First-principles data

SevenNet-l3i5 (machine-learned potential) predicts that monoclinic IrP₂ (space group P2₁/c, no. 14) has a mean atomic volume of 15.5 Å^3/atom. PET-OMat-S (machine-learned potential) gives tetragonal ordered Ge₀.₂Si₀.₈C (space group I4̄m2, no. 119) (biaxial ε_∥ = +1.6%, (001) plane) a mean atomic volume of 11.0 Å^3/atom. PBEsol gives tetragonal Sr₂HfSnO₆ (space group P4/mmm, no. 123) a mean atomic volume of 13.6 Å^3/atom. PET-MAD-S 1.6+D3(BJ) (machine-learned potential) gives monoclinic CO₂ (space group C2, no. 5) (biaxial ε_∥ = -3%, (001) plane) a mean atomic volume of 8.7 Å^3/atom. Experimentally, unstrained CO2 (Pa-3) has a volume of 14.82 Å³/atom (150 K, diffraction).